Computed values

[r2SCAN] LiCu₂Sn (112̄0) (space group P6₃/mmc): specific surface energy = 0.9 J m-2
[r2SCAN] Ti₉GeO₂₀ (space group C2/m): formation energy = -3.2 eV per atom
[r2SCAN+rVV10] CrBr₂Cl (space group C2/m): bulk modulus B0 = 21 GPa
[r2SCANh] Mg₄Ti₅SiO₁₆ (space group Cm): net spin moment = 0.0 μB/atom
[r2SCAN] Mg₂In₅ (100) (space group C2/c): WF = 4.0 eV
[a learned potential, quasi-harmonic to first order, on a structure that the potential relaxed and DFT didn't] rocksalt ZrN: thermal expansion coefficient along the c axis at room temperature from a machine-learned potential = 6.1 ×10⁻⁶ K⁻¹; vs measured: linear thermal expansion coefficient = 7.24 10⁻⁶/K (293 to 1373 K, porosity 4.4%)
[r2SCAN] AgCd2AlS4 (space group I-42m), (101) surface: depth of the conduction band minimum below the vacuum level in semilocal DFT = 4.41 eV, IE (semilocal DFT) = 6.20 eV
[r2SCAN] Ta₁₈CdGe₁₁ (space group C2): crystal density = 13.86 g cm⁻³, energy relative to the most stable decomposition products = 132 meV per atom, cohesive energy per atom = 6.50 eV per atom, DOS(EF) = 0.49 per eV per atom
[r2SCAN] MgZn₂S₃ (space group Fdd2): bulk modulus B0 = 72 GPa
[the study of a defect in DD-RSH-CAM (with r2SCAN's lattice and size correction)] LaV₃O₉ (space group P2₁/m), titanium on the vanadium site: DD-RSH-CAM donor transition level below the conduction band minimum = 3.77 eV, EA − E_VBM of the defect (DD-RSH-CAM) = 2.80 eV, deepest defect level from the nearest band edge (DD-RSH-CAM) = 2.80 eV
[r2SCAN+DMFT at 600 K with a fixed double counting, paramagnetic] Co₁₃Ir₂ (space group P1̄), double counting: fixed, kelvin: 600: Eg (DMFT, paramagnetic) = 0.0 eV, largest persistent on-site moment along one axis in the paramagnetic DMFT solution = 0.59 μ_B, largest instantaneous local magnetic moment along one axis from DMFT = 1.57 μ_B
[r2SCAN] wurtzite-stannite Cu₂CdGeSe₄: shear modulus = 25 GPa, Young's modulus (Y) = 66 GPa
[r2SCAN] ScRhAl₅ (space group P4/mmm), fluorine interstitial: single-atom fluorine binding energy in the host = 2.53 eV, ΔV on adding one F atom = 10.0 Å³, change in total magnetic moment of the cell on adding one F atom = 0.00 μ_B
[r2SCAN] Ho₂HfPt₉ (space group P4/mmm): bulk modulus B0 = 210 GPa
[r2SCAN] GdSeF (space group P4/nmm): maximum on-site magnetic moment = 6.93 μ_B, magnetization = 0.00 T, lowest energy among non-FM spin configurations, referenced to FM = -1 meV per magnetic atom
[HSE06] Ag₂GeS₃ (space group Cmc2₁): calculated bandgap energy = 1.7 eV; vs measured: band gap = 1.98 eV (optical absorption edge)
[PBEsol] Y₂Cd₃In₃ (space group Pmmm): formation energy = -0.4 eV per atom
[HSE06] BaSr4O5 (space group R-3m): calculated minimum direct band gap = 4.27 eV, calculated band gap including spin-orbit coupling = 4.22 eV, crystal density = 5.28 g cm⁻³, energy relative to the most stable decomposition products = 15 meV per atom
[r2SCAN+rVV10] Mg₂TeSe (101) (space group I4̄2d): specific surface energy = 0.6 J m-2
[r2SCAN+rVV10] wurtzite-stannite Ag₂HgSnS₄ (010): depth of the conduction band minimum below the vacuum level in semilocal DFT = 5.17 eV, IE (semilocal DFT) = 5.60 eV
[r2SCAN] YIrGe2 (space group Immm), (001) surface: WF = 2.7 eV
[r2SCAN] Rh3Te2 (space group Cmcm): shear modulus = 56 GPa, Young's modulus (Y) = 151 GPa
[r2SCAN] Sc8OsAu2 (space group C2/m): crystal density = 6.74 g cm⁻³, energy relative to the most stable decomposition products = -14 meV per atom, cohesive energy per atom = 4.81 eV per atom, DOS(EF) = 0.17 per eV per atom
[r2SCAN] benitoite-type BaSi₄O₉ (101̄1) (remark: perhaps lowered by a distortion): specific surface energy = 1.6 J m-2